| Crystal | Symmetry | System | Method | Result | observed |
|---|---|---|---|---|---|
| cubic STO | Pm3̄m, cubic | at 4.5 GPa | rVV10 | VRH shear modulus G 117.8 GPa; VRH Young's modulus 293.9 GPa; elastic stiffness coefficient c11 355.9 GPa; elastic stiffness coefficient c12 112.7 GPa; elastic stiffness coefficient c44 115.4 GPa | SrTiO3 (Pm-3m) at ambient pressure: shear modulus 112.8 GPa (pulse-echo ultrasonics at ambient conditions), Young's modulus 285 GPa, C44 124 GPa (single crystal); SrTiO3 (cubic perovskite, Pm-3m) at ambient pressure: C11 322 GPa (resonant ultrasound spectroscopy); SrTiO3 (cubic, Pm-3m) at ambient pressure: C12 100.64 GPa (single crystal, 298 K) |
| SrYbMg₄Bi₄ | C2/m, monoclinic | - | SevenNet-0 (machine-learned potential) | VRH shear modulus G 9.58 GPa; VRH Young's modulus 25.90 GPa | - |
| Cr3Fe3Ga2C2 | P-4m2 | - | MACE-MPA-0 (machine-learned potential) | VRH shear modulus G 85.46 GPa; VRH Young's modulus 218.2 GPa; elastic stiffness coefficient c11 311.4 GPa; elastic stiffness coefficient c12 102.0 GPa; elastic stiffness coefficient c13 82.72 GPa; elastic stiffness coefficient c33 306.4 GPa | - |
| YGaAl2N4 | P-42m | on the lattice of ScGaAl2N4 | PET-OMat-S (machine-learned potential) | VRH shear modulus G 45.35 GPa; VRH Young's modulus 126.5 GPa; elastic stiffness coefficient c11 241.9 GPa; elastic stiffness coefficient c12 174.4 GPa; elastic stiffness coefficient c13 178.0 GPa; elastic stiffness coefficient c33 245.7 GPa | - |
| MnFe₂Pt₂Ni₇ | Pmmm, orthorhombic | - | MACE-MPA-0 (machine-learned potential) | VRH shear modulus G 102.3 GPa; VRH Young's modulus 263.7 GPa; ν_VRH 0.289; polycrystalline longitudinal sound velocity 5.604 km/s; v_t (polycrystal) 3.054 km/s; θ_D^el 440.5 K | - |
| Ga₃P₂Sb | P3m1, trigonal | keeping the In₃P₂Sb lattice | PET-OMAD-S (machine-learned potential) | VRH shear modulus G 27.40 GPa; VRH Young's modulus 56.23 GPa; elastic stiffness coefficient c11 54.97 GPa; elastic stiffness coefficient c12 3.61 GPa; elastic stiffness coefficient c13 -0.63 GPa; elastic stiffness coefficient c33 63.42 GPa | - |
| MnHfO₃ | R3̄, rhombohedral | - | SevenNet-l3i5 (machine-learned potential) | VRH shear modulus G 50.53 GPa; VRH Young's modulus 135.7 GPa; ν_VRH 0.343; polycrystalline longitudinal sound velocity 5.309 km/s; v_t (polycrystal) 2.597 km/s; θ_D^el 374.5 K | - |
| CsNiP₃O₉ | R3, rhombohedral | - | MACE-MPA-0 (machine-learned potential) | VRH shear modulus G 30.21 GPa; VRH Young's modulus 74.02 GPa; elastic stiffness coefficient c11 79.32 GPa; elastic stiffness coefficient c12 32.89 GPa; elastic stiffness coefficient c13 19.73 GPa; elastic stiffness coefficient c33 100.6 GPa | - |
| ReO3-type molybdenum(VI) oxide | Pm3̄m, cubic | - | PET-MAD-S 1.6 (machine-learned potential) | VRH shear modulus G 109.3 GPa; VRH Young's modulus 279.8 GPa; elastic stiffness coefficient c11 534.1 GPa; elastic stiffness coefficient c12 50.15 GPa; elastic stiffness coefficient c44 60.03 GPa; ν_VRH 0.280 | - |
| ordered Mg₀.₇₅Zn₀.₂₅O | Pm3̄m, cubic | - | LDA | VRH shear modulus G 119.5 GPa; VRH Young's modulus 294.1 GPa; elastic stiffness coefficient c11 314.1 GPa; elastic stiffness coefficient c12 115.1 GPa; elastic stiffness coefficient c44 135.2 GPa | - |
| rutile GeO2 | P42/mnm | - | RPBE | VRH shear modulus G 120.5 GPa; VRH Young's modulus 299.4 GPa; elastic stiffness coefficient c11 244.6 GPa; elastic stiffness coefficient c12 129.8 GPa; elastic stiffness coefficient c13 145.8 GPa | shear modulus 150 GPa (tetragonal), Young's modulus 378 GPa (tetragonal), C11 337.2 GPa (single crystal, ultrasonics), C12 188.2 GPa (single crystal, ultrasonics), C13 187.4 GPa (single crystal, ultrasonics) |
| RbGeBr3 | Pm-3m | at 2 GPa | PET-OMat-S (machine-learned potential) | VRH shear modulus G 13.99 GPa; VRH Young's modulus 36.53 GPa; elastic stiffness coefficient c11 67.83 GPa; elastic stiffness coefficient c12 13.14 GPa; elastic stiffness coefficient c44 8.61 GPa; ν_VRH 0.306 | - |
| NiCu₇ | Cmmm, orthorhombic | - | GFN1-xTB (tight binding) | VRH shear modulus G 18.37 GPa; VRH Young's modulus 50.93 GPa | - |
| NaCl-type lutetium mononitride | - | - | SevenNet-l3i5 (machine-learned potential) | VRH shear modulus G 126.8 GPa; VRH Young's modulus 307.5 GPa; elastic stiffness coefficient c11 344.8 GPa; elastic stiffness coefficient c12 95.00 GPa; elastic stiffness coefficient c44 128.1 GPa; ν_VRH 0.212 | - |
| LiScO2 | R-3m | - | SevenNet-l3i5 (machine-learned potential) | VRH shear modulus G 56.95 GPa; VRH Young's modulus 146.7 GPa; maximum phonon frequency at Γ (simulation cell) 550.6 cm-1; ν_VRH 0.288; polycrystalline longitudinal sound velocity 7.569 km/s; v_t (polycrystal) 4.130 km/s | - |
| zinc blende mercuric telluride | - | - | AM05 | VRH shear modulus G 14.50 GPa; VRH Young's modulus 38.69 GPa; elastic stiffness coefficient c11 49.80 GPa; elastic stiffness coefficient c12 33.41 GPa; elastic stiffness coefficient c44 21.25 GPa; ν_VRH 0.334 | shear modulus 14.7 GPa, Young's modulus 39.4 GPa (290 K, Hill average from single-crystal stiffnesses), C11 54.8 GPa (zincblende, 290 K), C12 36.76 GPa (single crystal, 290 K, ultrasonic), C44 20.4 GPa (single crystal, 290 K), Poisson's ratio 0.344 (isotropic average of measured elastic constants) |
| ordered WGe₀.₅Si₁.₅ | I4₁md, tetragonal | - | MACE-MPA-0 (machine-learned potential) | VRH shear modulus G 179.3 GPa; VRH Young's modulus 440.3 GPa; elastic stiffness coefficient c11 557.9 GPa; elastic stiffness coefficient c12 102.8 GPa; elastic stiffness coefficient c13 136.5 GPa; elastic stiffness coefficient c33 561.9 GPa | - |
| Bi₅Sb₃ | R3m, rhombohedral | - | PW91 | VRH shear modulus G 16.51 GPa; VRH Young's modulus 42.40 GPa; elastic stiffness coefficient c11 74.76 GPa; elastic stiffness coefficient c12 25.71 GPa; elastic stiffness coefficient c13 20.63 GPa; elastic stiffness coefficient c33 34.44 GPa | - |
| VSiC₂ | P3m1, trigonal | - | PET-OMat-S (machine-learned potential) | VRH shear modulus G 74.42 GPa; VRH Young's modulus 198.2 GPa; elastic stiffness coefficient c11 344.4 GPa; elastic stiffness coefficient c12 115.9 GPa; elastic stiffness coefficient c13 120.1 GPa; elastic stiffness coefficient c33 361.1 GPa | - |
| Cs₂LiGaCl₆ | P4/mmm, tetragonal | - | SevenNet-l3i5 (machine-learned potential) | VRH shear modulus G 10.33 GPa; VRH Young's modulus 25.17 GPa; elastic stiffness coefficient c11 37.06 GPa; elastic stiffness coefficient c12 14.38 GPa; elastic stiffness coefficient c13 8.92 GPa; elastic stiffness coefficient c33 13.95 GPa | - |
| Al₃PAs₂ | Imm2, orthorhombic | - | GFN1-xTB (tight binding) | VRH shear modulus G 31.76 GPa; VRH Young's modulus 82.52 GPa; ν_VRH 0.299; Vickers hardness (empirical model) 4.796 GPa; polycrystalline longitudinal sound velocity 5.734 km/s; v_t (polycrystal) 3.070 km/s | - |
| Al2NbC3 | Immm | - | PET-OMAD-S (machine-learned potential) | VRH shear modulus G 115.9 GPa; VRH Young's modulus 295.5 GPa; ν_VRH 0.275; polycrystalline longitudinal sound velocity 8.648 km/s; v_t (polycrystal) 4.817 km/s; θ_D^el 737.9 K | - |
| ZnTiCSe | R3m | on the lattice of ZnTiCS | SevenNet-l3i5 (machine-learned potential) | VRH shear modulus G 7.60 GPa; VRH Young's modulus 21.89 GPa; elastic stiffness coefficient c11 69.73 GPa; elastic stiffness coefficient c12 52.06 GPa; elastic stiffness coefficient c13 51.61 GPa; elastic stiffness coefficient c33 119.0 GPa | - |
| Heusler MnNi₂Sn | - | - | PET-OMat-S (machine-learned potential) | VRH shear modulus G 30.41 GPa; VRH Young's modulus 85.12 GPa; elastic stiffness coefficient c11 146.0 GPa; elastic stiffness coefficient c12 138.8 GPa; elastic stiffness coefficient c44 84.93 GPa; ν_VRH 0.400 | - |